Calculated properties

formula & space group & observed & method & result \\
\hline
orthorhombic Mo₂MgO₅ & Cmcm & - & hybrid DFT (HSE06) & largest magnitude of the magnetisation integrated over one Mo-centred atomic sphere 0.98 μ_B \\
monoclinic Fe₄P₃O₁₅H₃ & C2/c & - & hybrid DFT (HSE06) & largest magnitude of the magnetisation integrated over one Fe-centred atomic sphere 4.01 μ_B; largest magnitude of the magnetisation integrated over one O-centred atomic sphere 0.10 μ_B \\
tetragonal CuPbF₄ & I4/mcm & - & hybrid DFT (HSE06) & largest magnitude of the magnetisation integrated over one Cu-centred atomic sphere 0.81 μ_B \\
orthorhombic potassium ferrite (KFeO₂) & Pbca & ordered moment 3.91 μB (for Fe) & hybrid DFT (HSE06) & largest magnitude of the magnetisation integrated over one Fe-centred atomic sphere 3.73 μ_B \\